First-principles data

PET-OMat-S (machine-learned potential) run on Ba₂ZrPbO₆ in #123 finished: mean atomic volume = 15.8 Å3/atom
GGA-PBE run on InNaO in #123, biaxial ε∥ = -0.75%, (001) plane finished: mean atomic volume = 17.3 Å3/atom
GGA-PBE run on HfWO₄ in #7 finished: mean atomic volume = 11.2 Å3/atom
GGA-PBE run on Zr₂CrSi₆ in #21 finished: mean atomic volume = 15.2 Å3/atom
GFN1-xTB (tight binding) run on cubic GaAs finished: mean atomic volume = 24.1 Å3/atom; vs observed: volume 22.59 Å³/atom (diffraction)
WC run on Au2PbSnO4 in P-3m1 finished: mean atomic volume = 17.0 Å3/atom
GGA-PBE run on Sr₂LaRuO₆ in #148, biaxial ε∥ = -1.5%, (112̄0) plane finished: mean atomic volume = 14.8 Å3/atom
MACE-MPA-0 (machine-learned potential) run on PtMg₂ in #225 finished: mean atomic volume = 20.4 Å3/atom
PBE+U run on GdLuO3 in Pnma finished: mean atomic volume = 13.9 Å3/atom
SevenNet-l3i5 (machine-learned potential) run on TaW₃Ag in #8 finished: mean atomic volume = 16.8 Å3/atom
Stillinger-Weber (force field) run on Cd₃HgS₃Se in #156 finished: mean atomic volume = 25.6 Å3/atom
RPBE run on WP in P-6m2 finished: mean atomic volume = 14.9 Å3/atom; vs observed: WP (Pnma): volume 14.39 Å³/atom (diffraction)
GGA-PBE run on B2 TiRh in Pm-3m finished: mean atomic volume = 15.1 Å3/atom; vs observed: TiRh (P4/mmm): volume 14.60 Å³/atom (diffraction)
vdW-DF2 run on Si2GeO6 in C2, -2% biaxial strain in the (001) plane finished: mean atomic volume = 12.8 Å3/atom
LAK run on Sn2Pb3Si3 in P3m1 finished: mean atomic volume = 33.2 Å3/atom
PET-OMat-S (machine-learned potential) run on LiCaAlSb2 in Pmmm finished: mean atomic volume = 33.6 Å3/atom
GGA-PBE run on antiperovskite Co₃InN finished: mean atomic volume = 11.4 Å3/atom
DFT-LDA run on cinnabar-type HgSe finished: mean atomic volume = 24.2 Å3/atom; vs observed: HgSe (F-43m): volume 28.15 Å³/atom (diffraction)
GFN1-xTB (tight binding) run on Al₃InAs₄ in #215 finished: mean atomic volume = 22.6 Å3/atom
MACE-MPA-0 (machine-learned potential) run on filled skutterudite LaOs₄P₁₂ finished: mean atomic volume = 15.7 Å3/atom
PET-OMat-S+D3(BJ) (machine-learned potential) run on CdCl2-type CdBr₂ in #166 finished: mean atomic volume = 29.2 Å3/atom
RPBE run on Mg₂CdPb in #25 finished: mean atomic volume = 25.3 Å3/atom
GGA-PBEsol run on PtNi₃Si₄ in #146, biaxial ε∥ = -1.5%, (0001) plane finished: mean atomic volume = 12.0 Å3/atom
GGA-PBE run on Ag₃Cd in #194, uniaxial strain ε = +1.5% along [0001] finished: mean atomic volume = 18.4 Å3/atom